Crystal & Space group & System & Method & Remark & Result & experiment \\
\hline
orthorhombic FeCo$_{3}$ & Pmmn & under 5 GPa & PBEsol & - & density of states within about 0.4 eV of the Fermi energy 1.598 states/eV per atom; spin polarization near E$_{F}$ 5.97 %; largest single-site spin moment (m$_{max}$) 2.223 μ_B & - \\
monoclinic CoN$_{2}$ & P2$_{1}$/c & using the IrN$_{2}$ cell parameters & rVV10 & - & density of states within about 0.4 eV of the Fermi energy 0.543 states/eV per atom; spin polarization near E$_{F}$ -18.27 %; largest single-site spin moment (m$_{max}$) 0.745 μ_B & - \\
monoclinic TaTiSn$_{2}$Se$_{8}$ & C2/m & - & HSE06 & - & density of states within about 0.4 eV of the Fermi energy 0.244 states/eV per atom & - \\
Magnéli phase Ti$_{9}$O$_{17}$ & - & ε$_{biax}$ = -2% in the (010) plane & r2SCAN & - & density of states within about 0.4 eV of the Fermi energy 0.478 states/eV per atom; total energy per atom referenced to zero strain 9.949 meV per atom; average in-plane normal stress (+ tensile, − compressive) -7.954 GPa & - \\
Pt3Ni2CuAl6 & Cmmm & -2.25% biaxial strain in the (001) plane, other dimensions held & AM05 & - & density of states within about 0.4 eV of the Fermi energy 0.347 states/eV per atom & - \\
orthorhombic YScAl$_{4}$ & Pmma & - & LDA & - & density of states within about 0.4 eV of the Fermi energy 0.561 states/eV per atom & - \\
monoclinic MnSnS$_{4}$ & P2/m & ferromagnetic & LDA & - & density of states within about 0.4 eV of the Fermi energy 0.272 states/eV per atom; spin polarization near E$_{F}$ -14.75 %; largest single-site spin moment (m$_{max}$) 2.826 μ_B & - \\
hexagonal NbS$_{2}$ & P6$_{3}$/mmc & P63/mmc starting geometry & LDA & - & density of states within about 0.4 eV of the Fermi energy 0.566 states/eV per atom & - \\
In3Ga3PSb5 & Pmm2 & - & MS-PBEl & - & density of states within about 0.4 eV of the Fermi energy 0.393 states/eV per atom & - \\
trigonal Hf$_{6}$PtSn & P$\bar{3}$ & - & TM & - & density of states within about 0.4 eV of the Fermi energy 0.864 states/eV per atom & - \\
hexagonal BaCo$_{4}$O$_{7}$ & P6$_{3}$/m & - & PBEsol & not the ground state & density of states within about 0.4 eV of the Fermi energy 0.716 states/eV per atom; spin polarization near E$_{F}$ -6.40 %; largest single-site spin moment (m$_{max}$) 2.070 μ_B & - \\
L10 NiFe & P4/mmm & +3% uniaxial strain along [100], other dimensions held & r2SCAN & not the ground state & density of states within about 0.4 eV of the Fermi energy 0.845 states/eV per atom; spin polarization near E$_{F}$ 4.99 %; largest single-site spin moment (m$_{max}$) 2.997 μ_B & unstrained NiFe (alloy, Fm-3m): ordered moment 2.6 μB (for Fe, neutron diffuse scattering) \\
SrMg2SnGe & I4mm & - & vdW-DF2 & doubtful: the average over energy may be far from the value at the Fermi level itself, and can even change the other way & density of states within about 0.4 eV of the Fermi energy 0.336 states/eV per atom & - \\
triclinic HfTiTa$_{2}$Se$_{2}$Te$_{6}$ & P1 & - & r²SCAN+D3(BJ)-ATM & - & density of states within about 0.4 eV of the Fermi energy 0.517 states/eV per atom & - \\
trigonal Nb$_{2}$MoReSe$_{8}$ & P3m1 & using the Nb$_{2}$MoReS$_{8}$ cell parameters & MS0 & - & density of states within about 0.4 eV of the Fermi energy 0.519 states/eV per atom; spin polarization near E$_{F}$ 6.65 %; largest single-site spin moment (m$_{max}$) 0.356 μ_B & - \\
Nb4WCr3N4 & Amm2 & -0.5% uniaxial strain along [100] & r²SCAN+rVV10 & - & density of states within about 0.4 eV of the Fermi energy 0.346 states/eV per atom & - \\